HSEsol predicts that α-SnO (remark: doubtful: the result may owe much to the strain of another method's geometry) has a calculated band gap of 0.28 eV. As measured, it has a band gap of 0.7 eV.
PBEsol predicts that the (11-20) surface of Pb4SnSeTe4 [R-3m] (4.5 Å film) has a calculated band gap of 1.00 eV.
HSEsol gives the (10-10) surface of Y3PtPd2Sn3 [P-62m] (19.3 Å film) a calculated band gap of 0.00 eV.
HSE06 predicts that WMo intermetallic [Fd$\bar{3}$m] has a calculated band gap of 0.00 eV.